First-principles data

When CoZn3N (P4/mmm) (ε_[001] = -2%, uniaxial) is calculated with SCAN+rVV10, the magnetic moment per atom is 0.16 μB/atom.
We ran DFT (r2SCAN) on CdAuLaGe2 (I-4m2) and found that its E_form is -0.54 eV atom⁻¹.
We ran DFT-PBEsol on tantalum disilicide (Fddd) (+4.5% [100]/[001] shear strain) and found that its density of electronic states g(E) within roughly 0.2 eV on either side of the Fermi level is 0.316 states/eV per atom, its elastic strain energy is 12.49 meV atom⁻¹ and its shear stress is 6.139 GPa.
When SnMg2GeAs4 (I-4) is calculated with DFT-PBEsol, the θ_D from the mean sound velocity is 260.1 K.
When Li2ThSr2Se5 (C2/m) is calculated with DFT (r2SCAN), the CBM effective mass is 0.57 m₀.
We ran MACE-MPA-0 (machine-learned potential) on HfTiB4 (Immm) and found that its bulk elastic modulus is 247 GPa.
When VCo2Ga (Fm-3m) is calculated with PET-OMat-S (machine-learned potential), the volume is 12.0 A^3/atom. Measurements on it find a volume of 12.08 Å³/atom (diffraction).
When W3Ge5As (C2) (same cell size and shape as Ta3Ge5As) is calculated with DFT-PBEsol (remark: without LO-TO splitting), the ω_max(Γ) is 247 cm⁻¹.
We ran HSE06+BSE on Rb2HfCl2Br4 (C2/m) and found that its E_b^exc of the direct-exciton ground state is 1.506 eV, its spectral position of the lowest-energy bright exciton is 3.103 eV and its real part of the complex refractive index at 589 nm with excitonic effects is 1.966.
We ran PET-OMat-S (machine-learned potential) on Ag3Ni (P4/mmm) and found that its E_form is 0.13 eV atom⁻¹.
We ran DFT (r2SCAN) on W3V (P4/mmm) and found that its bulk elastic modulus is 292 GPa.
We ran DFT (r2SCAN) on NaK3Te2 (P-4m2) and found that its E_form is -1.17 eV atom⁻¹.
We ran BLYP on Ga3Ca2Si (Cm) and found that its density of electronic states g(E) within roughly 0.2 eV on either side of the Fermi level is 0.381 states/eV per atom.
When K4IBrCl2F4 (Amm2) (-4.5% biaxial strain in the (001) plane, other dimensions held) is calculated with DFT-PBEsol, the elastic strain energy is 16.98 meV atom⁻¹ and the mean in-plane normal stress in the tension-positive convention is -2.910 GPa.
We ran GLLB-SC on SiGeS4 (I41/a) and found that its hole effective mass m_h* harmonically averaged over directions is 1.009 m₀.
We ran DFT (LDA) on CoIrNb (P6_3/mmc) (ε_[11-20] = +3.6%, uniaxial) and found that its density of electronic states g(E) within roughly 0.2 eV on either side of the Fermi level is 0.795 states/eV per atom, its elastic strain energy is 18.53 meV atom⁻¹ and its uniaxial tensile stress (negative in compression) is 12.28 GPa.
When TiTa2N3 (P6_3/mmc) is calculated with PET-MAD-S 1.6 (machine-learned potential), the elastic tensor component C44 is 249.6 GPa, the Poisson's ratio from the Hill-averaged bulk and shear moduli is 0.202, the longitudinal sound velocity v_l (polycrystalline) is 6.842 km/s, the polycrystalline shear wave velocity is 4.183 km/s and the θ_D from the mean sound velocity is 629.2 K.
We ran WC on SnAgRh2 (Fm-3m) and found that its density of electronic states g(E) within roughly 0.2 eV on either side of the Fermi level is 0.415 states/eV per atom and its avg. Fermi velocity v_F is 5.014 10⁵ m/s.
When IrSi2 (I4/mcm) is calculated with DFT (r2SCAN), the E_form is -0.33 eV atom⁻¹.
We ran hybrid DFT (HSE06) on Cd2ZnO3 (Cc) and found that its calculated band gap E_g is 1.26 eV.
We ran DFT (r2SCAN) on Al4PtRh3 (Pmmm) (pressure: 6 GPa) and found that its a is 3.162 Å, its unit-cell parameter b is 4.082 Å, its c-axis length is 8.160 Å, its density is 9.645 g/cm³, its mean NN distance is 2.563 Å and its shortest Al–neighbor distance in the first coordination shell is 2.546 Å.
When HfZrMoN3 (P63mc) is calculated with HISS, the calculated band gap E_g is 0.00 eV.
When AlZnSc2 (P4/mmm) (+2% (110) biaxial strain) is calculated with hybrid DFT (HSE06), the volume is 19.6 A^3/atom.
When PbN3Cl (P2_1/m) is calculated with DFT (r2SCAN) (remark: doubtful), the hole effective mass m_h* harmonically averaged over directions is 0.855 m₀.
When Sc2SbTe (R-3m) is calculated with DFT-PBEsol, the lowest optical-branch frequency at the BZ center (negative for an imaginary mode) is 119.9 cm⁻¹, the e-ph resistivity at 300 K (I ∥ ab) is 23.06 uOhm cm, the c-axis resistivity due to electron-phonon scattering at 300 K is 25.14 uOhm cm, the e-ph coupling constant is 0.293 and the mean free path l_e of conduction electrons at 300 K is 6.965 nm.
We ran DFT-PBEsol on Nb4C2SnS (P-6m2) and found that its volume is 14.5 A^3/atom.
We ran HISS on AlCa2Si (Amm2) and found that its density of electronic states g(E) within roughly 0.2 eV on either side of the Fermi level is 0.217 states/eV per atom and its avg. Fermi velocity v_F is 5.957 10⁵ m/s.
When Al2CuBa (R-3m) is calculated with DFT (r2SCAN), the volume is 24.8 A^3/atom.
We ran hybrid DFT (HSE06) on Zr2Te3SeCl4 (Cm) (remark: doubtful: two programs disagree under PBEsol) and found that its c-axis length is 8.117 Å.
When h-boron nitride is calculated with GFN1-xTB (tight binding), the volume is 9.3 A^3/atom. In experiments on BN (P63/mmc), the volume is 9.04 Å³/atom (diffraction).
When SnMgPb3Te5 (R3m) is calculated with DFT-PBEsol, the E_form is -0.44 eV atom⁻¹.
We ran DFT-PBEsol on Al4GeHfO10 (Amm2) (remark: without LO-TO splitting) and found that its ω_max(Γ) is 867 cm⁻¹.